Computed values

* InZn2 (space group Cmcm): DFT (LDA) (remark: without LO-TO splitting) top optical phonon 188 cm⁻¹
* In2LaGe2 (space group P-3m1): DFT-PBEsol (remark: without LO-TO splitting) top optical phonon 182 cm⁻¹
* HfZrSe3Te (space group P3m1), -2.25% uniaxial strain along [1-100]: r2SCAN+D3(BJ) (remark: without LO-TO splitting) top optical phonon 258 cm⁻¹
* LaCsTe2O8 (space group P-3m1): MACE-MPA-0 (machine-learned potential) (remark: without LO-TO splitting) top optical phonon 832 cm⁻¹
* NiHf6Ge2 (space group P-62m), uniaxial [0001] strain of +1%, laterally clamped: DFT-PBEsol (remark: without LO-TO splitting) top optical phonon 220 cm⁻¹
* In3GaPSb3 (space group R3m), at 0.5 GPa: DFT (r2SCAN) (remark: without LO-TO splitting) top optical phonon 305 cm⁻¹
* MgRb4P2 (space group R-3m): HSEsol (remark: without LO-TO splitting) top optical phonon 478 cm⁻¹
* FeGe2 (space group I4/mcm): hybrid DFT (HSE06) (remark: doubtful; without LO-TO splitting) top optical phonon 274 cm⁻¹
* ordered Cd0.25Zn0.75Se0.25Te0.75 (space group Amm2): PET-OMat-S+D3(BJ) (machine-learned potential) (remark: without LO-TO splitting) top optical phonon 198 cm⁻¹
* ordered Cd0.5Hg0.5S0.5Te0.5 (space group Pmm2), +0.8% (001) biaxial strain: DFT-PBEsol (remark: without LO-TO splitting) top optical phonon 258 cm⁻¹
* AlOsMn (space group P4/nmm): DFT-PBEsol (remark: without LO-TO splitting) top optical phonon 384 cm⁻¹
* MnP-type WP (space group Pnma): DFT (r2SCAN) (remark: without LO-TO splitting) top optical phonon 427 cm⁻¹
* ε1-Cu3Ge (space group Pmmn), +1.5% (001) biaxial strain: PET-OMat-S (machine-learned potential) (remark: without LO-TO splitting) top optical phonon 220 cm⁻¹
* VSc3O4Br4 (space group Fmm2), at 3 GPa: rVV10 (remark: without LO-TO splitting) top optical phonon 654 cm⁻¹
* AlGaNAs (space group Pmn21): DFT-PBEsol (remark: without LO-TO splitting) top optical phonon 641 cm⁻¹
* La2SrS2F4 (space group I4/mmm): HISS+SOC (remark: without LO-TO splitting) top optical phonon 388 cm⁻¹
* Ti5Sc (space group P-62m): DFT (r2SCAN) (remark: without LO-TO splitting) top optical phonon 279 cm⁻¹
* PbSbTe3 (space group P21/m): rVV10 (remark: without LO-TO splitting) top optical phonon 133 cm⁻¹
* Pd3AgCa8 (space group P422): DFT-PBEsol (remark: without LO-TO splitting) top optical phonon 210 cm⁻¹
* L12 ZrRh3 (space group Pm-3m): vdW-DF3-opt2 (remark: without LO-TO splitting) top optical phonon 212 cm⁻¹
* BiSrAsO6 (space group P312): DFT-PBEsol (remark: without LO-TO splitting) top optical phonon 638 cm⁻¹
* palmierite-type V2Sr3O8: DFT-PBEsol (remark: without LO-TO splitting) top optical phonon 889 cm⁻¹
* Sc8Si5C (space group I-4): DFT-PBEsol (remark: without LO-TO splitting) top optical phonon 413 cm⁻¹
* SnPb3SeTe3 (space group P4/mmm), +1% (001) biaxial strain: DFT (LDA) (remark: without LO-TO splitting) top optical phonon 123 cm⁻¹
* AlNi (space group P6/mmm): DFT-PBEsol (remark: without LO-TO splitting) top optical phonon 399 cm⁻¹
* ordered RbGaSi0.5Ge0.5 (space group P-6m2), +2% (0001) biaxial strain: MACE-MPA-0 (machine-learned potential) (remark: without LO-TO splitting) top optical phonon 259 cm⁻¹
* Pt5W (space group P-62m), ε_[1-100] = +1%, uniaxial: DFT-PBEsol (remark: without LO-TO splitting) top optical phonon 189 cm⁻¹
* MgCd4Te5 (space group I-4m2), -3% biaxial strain in the (001) plane: DFT (r2SCAN) (remark: without LO-TO splitting) top optical phonon 283 cm⁻¹
* CuCdTeF (space group P4/nmm): PET-MAD-S 1.6 (machine-learned potential) (remark: without LO-TO splitting) top optical phonon 325 cm⁻¹
* CdO (space group Pm-3n): DFT-PBEsol (remark: without LO-TO splitting) top optical phonon 544 cm⁻¹ [experimental value: CdO (rocksalt, Fm-3m): highest zone-centre phonon = 262 cm⁻¹ (infrared measurements)]
* Sn2Rh3Ba (space group P6/mmm): SevenNet-0 (machine-learned potential) (remark: without LO-TO splitting) top optical phonon 199 cm⁻¹
* AlInMgSe4 (space group I-4), +1% (110) biaxial strain: DFT-PBEsol (remark: without LO-TO splitting) top optical phonon 359 cm⁻¹